Simulation summary

| compound | symmetry | case | expt. | theory | remark | highest Γ-point phonon frequency [cm-1] |
|---|---|---|---|---|---|---|
| K4Na2AsBi | P-6m2 | - | - | r2SCAN meta-GGA | without LO-TO splitting | 168 |
| Sc₂Si₂Se₇ | No. 12 | - | - | MACE-MPA-0 (machine-learned potential) | without LO-TO splitting | 318 |
| SrMgSi | No. 131 | - | - | PET-OMat-S (machine-learned potential) | without LO-TO splitting | 262 |
| Cu2InGaO4 | P-6m2 | - | - | r2SCAN meta-GGA | without LO-TO splitting | 740 |
| MgSc₂Ti | No. 123 | - | - | r2SCAN meta-GGA | without LO-TO splitting | 264 |
| MgZrGa₂ | No. 123 | - | - | r2SCAN meta-GGA | without LO-TO splitting | 305 |
| Ni₂PdIn | No. 123 | - | - | HSE06 hybrid DFT | doubtful: it relaxed to a cell whose proportions differ from the given one's by over 8%; without LO-TO splitting | 213 |
| K2NiF4-type Rb2MgF4 | I4/mmm | +3% uniaxial strain along [100], other dimensions held | - | DFT (PBEsol) | without LO-TO splitting | 424 |
| Mg₂Sn₂P₃As | No. 5 | ε_biax = +2.25% in the (001) plane | - | HISS | without LO-TO splitting | 357 |
| Ta₂Au | No. 129 | - | - | r2SCAN meta-GGA | without LO-TO splitting | 186 |
| Ba₂IrO₄ | No. 139 | -1.5% strain applied along the [110] axis | - | HSE06 hybrid DFT | without LO-TO splitting | 610 |
| Rb3CdH5 | I4/mcm | - | - | r2SCAN meta-GGA | without LO-TO splitting | 1432 |
| RuCuGa₂ | No. 225 | - | - | DFT-LDA | without LO-TO splitting | 197 |
| Ti2CoAl | F-43m | - | - | SevenNet-l3i5 (machine-learned potential) | without LO-TO splitting | 314 |
| Y₂NiZn | No. 123 | - | - | DFT (PBEsol) | without LO-TO splitting | 178 |
| Hf₃TiSn₂ | No. 42 | in the Hf₃TiGe₂ lattice | - | PET-OMat-S (machine-learned potential) | without LO-TO splitting | 336 |
| rock-salt strontium oxide | - | -0.5% strain applied along the [110] axis | unstrained SrO (Fm-3m): highest zone-centre phonon 224.2 cm⁻¹ (TO mode) | r2SCAN meta-GGA | without LO-TO splitting | 221 |
| MgGeSe₂ | No. 186 | - | - | rVV10 | without LO-TO splitting | 302 |
| CaAuP | P63/mmc | - | - | r2SCAN meta-GGA | without LO-TO splitting | 239 |
| Zr2N2O | I4/mmm | - | - | PET-MAD-S 1.6 (machine-learned potential) | without LO-TO splitting | 729 |
| tin monoxide | No. 31 | - | - | rVV10 | without LO-TO splitting | 464 |
| NiAs-type titanium monosulfide | - | ε_biax = -0.8% in the (10-10) plane | - | MACE-MPA-0 (machine-learned potential) | without LO-TO splitting | 349 |
| Sn₄SiGe₃ | No. 8 | ε = +1% along [001], all other strain components zero | - | GFN1-xTB (tight binding) | without LO-TO splitting | 367 |
| KCuC2 | P42/mmc | - | highest zone-centre phonon 1959 cm⁻¹ (powder, Raman) | DFT (PBEsol) | without LO-TO splitting | 1972 |